DFT results

r²SCAN run on TiTa4B10 (P6/mmm) finished: net magnetic moment μ = 0.00 μB/atom
r²SCAN run on NpB4 (P4/mbm) finished: net magnetic moment μ = 0.00 μB/atom
Boltzmann equation in PET-MAD, on a structure that the potential relaxed and DFT didn't run on ZnAlAsSe (Pmm2, no. 25), temperature: 300 finished: coherence fraction κC/κL at 300 K (MLIP, BTE) = 0.25 %, proportion of heat-carrying phonon scattering due to 4-phonon interactions at 300 K (Peierls-Boltzmann equation, machine-learning force field) = 10.0 %, phonon mean free path at which the normalized cumulative κL reaches 0.5 (BTE with an MLFF, T = 300 K) = 209.5 nm, κ_lat (a axis, 300 K, MLIP-BTE) = 17.43 W/m-K, phononic thermal conductivity κph parallel to the crystallographic b axis at 300 K from the BTE with a machine learning potential (MLP) = 21.34 W/m-K, κph ∥ c (300 K, BTE, ML potential) = 14.88 W/m-K
Boltzmann equation in r2SCAN run on Ca2AgSc2Ge2O8(AsO4) (I41/acd), temperature: 300 finished: mean κ_lat at T = 300 K obtained by solving the phonon Boltzmann equation with r2SCAN force constants = 2.43 W/m-K, r2SCAN BTE phonon thermal conductivity κph in the direction of poorest heat conduction at 300 K = 2.31 W/m-K, κph anisotropy ratio (max/min, 300 K, r2SCAN-BTE) = 1.16, average frequency-normalised phonon broadening at 300 K at the r2SCAN level = 2.4 %, fraction of the phonon thermal conductivity carried by interband tunneling at 300 K (r2SCAN BTE) = 32.96 %
r²SCAN run on PrCuIn (P6̄2m, no. 189) finished: intrinsic resistivity at 300 K = 65.4 μΩ-cm
r²SCAN run on KMn4As3 (P4/mmm) finished: shear modulus of elasticity = 19 GPa, Young's modulus (Y) = 49 GPa
HSE06 run on CuBSe₂ (Pna2₁, no. 33) finished: computed Eg = 2.67 eV
r²SCAN run on SrAl₂As₂ (P6₃/mmc, no. 194) finished: incompressibility = 61 GPa
r2SCAN+DMFT at 600 K with a fixed double counting run on Mn₃Sb (P6₃/mmc, no. 194), double counting: fixed, bands: r2scan, kelvin: 600 finished: relative resistivity variation (assumed scattering rate 1/τ → 0.1/τ) = 1 %, DMFT-calculated S²/ρ in the PM phase at 600 K = 0.0 μW/(cm K²), paramagnetic-state electron thermal conductivity at 600 K from dynamical mean-field theory = 6.9 W/m-K
PBEsol run on TiWRe₂(101̄0) (R3̄m, no. 166) finished: surface energy σ = 3.68 J m-2
r2SCAN+rVV10 run on Ba₂CuBi (Fm3̄m, no. 225) finished: net magnetic moment μ = 0.00 μB/atom
HSE06 run on magnesium aluminate (R3̄, no. 148) finished: computed smallest direct gap = 6.01 eV
r²SCAN run on calcium hafnate (R3c, no. 161) finished: shear modulus of elasticity = 86 GPa, Young's modulus (Y) = 221 GPa
r2SCANh, of the electrons alone, at long wavelengths run on Zn₂Ti₃O₈ (P31c, no. 159) finished: birefringence δ = 0.321, index of refraction (n) = 2.178
HSE06 run on SrMg₂N₂ (P6₃/mmc, no. 194) finished: computed smallest direct gap = 2.58 eV, density ρ = 3.84 g cm⁻³, ΔE vs. competing phases = 23 meV atom⁻¹
r2SCAN+rVV10 run on LuInS2 (R-3m) finished: incompressibility = 51 GPa
r²SCAN run on Be2(BO3)(OH) (Pbca) finished: net magnetic moment μ = 0.00 μB/atom
r2SCANh run on RbAu (Fm-3m) finished: V/N = 42.5 A^3/atom [expt.: RbAu (Pm-3m): volume = 34.64 Å³/atom (diffraction)]
r²SCAN run on K₆ThB₄₈ (Pm3̄m, no. 221) finished: formation energy per atom = -0.12 eV/atom
r²SCAN run on W₃N(112̄6) (R3̄c, no. 167) finished: surface energy σ = 2.79 J m-2
HSE06 run on Y₂CSe (R3̄m, no. 166) finished: computed Eg = 0.36 eV
r2SCAN+rVV10 run on copper chromium disulfide (P2₁/m, no. 11) finished: formation energy per atom = -0.75 eV/atom
a learned potential, on a structure that the potential relaxed and DFT didn't run on AgScSe₄ (P2₁/c, no. 14) finished: MLIP-relaxed volume (no DFT relaxation) = 22.93 A^3/atom, MLFF formation energy E_form of the MLFF-optimised structure without DFT re-optimisation = -0.780 eV/atom, MLIP energy above competing phases (MLIP-relaxed structure, no DFT relaxation) = 70 meV atom⁻¹
HSE06 run on Na₂NiSi₁₁ (P4₂/mmc, no. 131), non-spin-polarized finished: formation energy per atom = 0.00 eV/atom
r2SCAN+rVV10 run on Na2PdH6 (Fm-3m) finished: density ρ = 2.81 g cm⁻³, ΔE vs. competing phases = -7 meV atom⁻¹, atomisation energy per atom = 2.55 eV/atom
r²SCAN run on Cs₃KRe₂N₆ (C2/m, no. 12) finished: net magnetic moment μ = 0.00 μB/atom
rev-vdW-DF2 run on BiCO₃ (R3m, no. 160) finished: V/N = 14.2 A^3/atom
r2SCAN+rVV10 run on Sn₂Ge₃Te₅ (R3m, no. 160) finished: net magnetic moment μ = 0.00 μB/atom
r²SCAN run on Fe₇Ge₃S₁₃ (Cc, no. 9) finished: shear modulus of elasticity = 19 GPa, Young's modulus (Y) = 49 GPa
r2SCAN+rVV10, for the best-conducting or the mean polarisation run on Li₄CuHgGe₂ (P4̄m2, no. 115) (remark: above a zero of ε1 at 1.62 eV that is too damped to count) finished: ħω_p of the lowest plasmon (most conductive polarisation or polarisation average) = 13.61 eV
PBEsol run on AgCu₄CdSn₂Te₄Se₄(112) (P4̄2m, no. 111) finished: surface energy σ = 0.40 J m-2
PBEsol run on NbBe₂C₂ (P3̄m1, no. 164) finished: V/N = 8.5 A^3/atom